First-principles data

Calculations on rutile tin dioxide (space group P4$_{2}$/mnm) with PET-OMATPES (a learned potential that was trained on r2SCAN), at its own relaxed structure and not DFT's yield a ΔH$_{f}$ of -1.8 eV atom⁻¹. Experiment gives it a formation enthalpy of -138.8 kcal/mol (rutile). Calculations on Heusler Co$_{2}$SnTi (space group Fm$\bar{3}$m) with r²SCAN yield an energy required to separate the solid into free neutral atoms of 4.69 eV atom⁻¹. Calculations on arsenic triiodide (space group R$\bar{3}$) with AM05 (remark: it relaxed far from the starting structure) yield a volume of 66 A^3/atom. As measured, it has a volume of 40.19 Å³/atom (diffraction). With rev-vdW-DF2, we obtain for Hf2SnC MAX phase (space group P63/mmc) an elastic stiffness constant C$_{33}$ of 256 GPa, an elastic stiffness constant C$_{44}$ of 101 GPa and an elastic stiffness constant C$_{66}$ of 90.5 GPa. Calculations on GdPt (space group Pnma) with rev-vdW-DF2 yield an a of 7.123 Å, a b-axis length of 4.496 Å and a cell parameter along the c axis of 5.608 Å. When it is measured, a = 7.164, b = 4.458, c = 5.574 Å (diffraction, on the paper's own axes). With PBE0, we obtain for Li2ZnGe (space group F-43m) a volume of 14 A^3/atom. As measured, it has a volume of 14.28 Å³/atom (diffraction). Calculations on Mn$_{2}$Mo$_{3}$O$_{8}$ (space group P6$_{3}$mc) with optB86b-vdW yield a volume of 11 A^3/atom. Experiment gives Mn2Mo3O8 (P63mc) a volume of 11.50 Å³/atom (diffraction). Calculations on ottemannite tin sesquisulfide (space group Pnma) with AM05 yield an a of 9.038 Å, a b-axis length of 3.755 Å and a cell parameter along the c axis of 14.110 Å. Measurements on it find a = 8.878, b = 3.751, c = 14.02 Å (diffraction, on the paper's own axes). Calculations on β-lead fluoride with r2SCAN0 yield an ε$_{∞}$ of 2.96. Measurements on it find an electronic permittivity of 2.9 (fluorite, approximate value). Calculations on Cr2AlC MAX phase (space group P63/mmc) with rev-vdW-DF2 yield an a of 2.834 Å and a cell parameter along the c axis of 12.647 Å. In the lab, it shows a = 2.86, c = 12.8 Å. With HSE, we obtain for columbite nickel niobate a Ni spin magnetic moment m$_{s}$ of 1.72 μB. With rev-vdW-DF2, we obtain for B$_{4}$Cr$_{3}$ (space group Immm) an a of 2.932 Å, a b-axis length of 2.909 Å and a cell parameter along the c axis of 12.984 Å. Measurements on it find a = 2.952, b = 2.986, c = 13.02 Å (diffraction, on the paper's own axes).